DFT results

[MACE-MPA-0 (machine-learned potential)] tetragonal BaPbTa2O6 (P4/mmm, tetragonal), (001) biaxial strain, ε = +2%: volume per atom = 14 Å³/atom
[DFT (r2SCAN)] tetragonal CrPt6Ga (P4/mmm, tetragonal): volume per atom = 15 Å³/atom
[DFT (r2SCAN)] spinel Co3Se4: volume per atom = 17 Å³/atom [expt.: Co3Se4 (C2/m): volume = 16.29 Å³/atom (diffraction)]
[DFT (PBEsol)] MgCd2Zn2O5 (C222): volume per atom = 13 Å³/atom
[DFT (r2SCAN)] calcite-type FeBO3 (R-3c, rhombohedral), -2% [0001] uniaxial strain: volume per atom = 9 Å³/atom [expt.: unstrained FeBO3 (R-3c): volume = 8.95 Å³/atom (diffraction)]
[MACE-MPA-0 (machine-learned potential)] GeSeS (P2/m): volume per atom = 24 Å³/atom
[MACE-MPA-0 (machine-learned potential)] Nb4Mn4Ni4GaSi3 (P-43m): volume per atom = 13 Å³/atom
[rVV10] monoclinic C2HCl5 (P2_1/c, monoclinic): volume per atom = 20 Å³/atom
[DFT (PBEsol)] tetragonal Fe3Pt2Pd3 (P-4m2, tetragonal), (001) biaxial strain, ε = +4.5%: volume per atom = 14 Å³/atom
[rVV10] triclinic C16H4Cl4As4 (P-1, triclinic): volume per atom = 15 Å³/atom
[DFT (r2SCAN)] monoclinic Ag2AsPO6 (C2/m, monoclinic): volume per atom = 12 Å³/atom
[DFT (r2SCAN)] BiSbO2Se (Cmmm), -1.5% biaxial strain in the (001) plane: volume per atom = 17 Å³/atom
[SG4] orthorhombic AuSi2 (Pbca, orthorhombic): volume per atom = 17 Å³/atom
[DFT (r2SCAN)] orthorhombic NbAg2 (Immm, orthorhombic): volume per atom = 17 Å³/atom
[r2SCAN+D3(BJ)-ATM] ε-Ag3Sn (Pmmn, orthorhombic): volume per atom = 19 Å³/atom [expt.: volume = 18.49 Å³/atom (diffraction)]
[PET-OMat-S (machine-learned potential)] MnCu5 (Cmmm): volume per atom = 12 Å³/atom
[PBE+U] rhombohedral Gd6Pd7Cd (R-3, rhombohedral): volume per atom = 22 Å³/atom
[DFT (PBEsol)] hexagonal BaRhO3 (P6_3/mmc, hexagonal): volume per atom = 14 Å³/atom
[vdW-DF-cx] In3GaAl2As6 (Cm), +2.4% biaxial strain in the (001) plane: volume per atom = 26 Å³/atom
[rVV10] triclinic C6H22Br4N2Sn (P-1, triclinic), at 2 gigapascals: volume per atom = 10 Å³/atom
[DFT (PBEsol)] tetragonal MgGeS2 (P4/mmm, tetragonal): volume per atom = 18 Å³/atom
[r2SCAN+D3(BJ)] C5H13Cl3N2Mg (P21): volume per atom = 11 Å³/atom
[r2SCAN+SOC] orthorhombic SrCa3Ir2Ag2N2 (Pmna, orthorhombic): volume per atom = 20 Å³/atom
[DFT (r2SCAN)] monoclinic Ni3CuAl4 (P2/m, monoclinic): volume per atom = 12 Å³/atom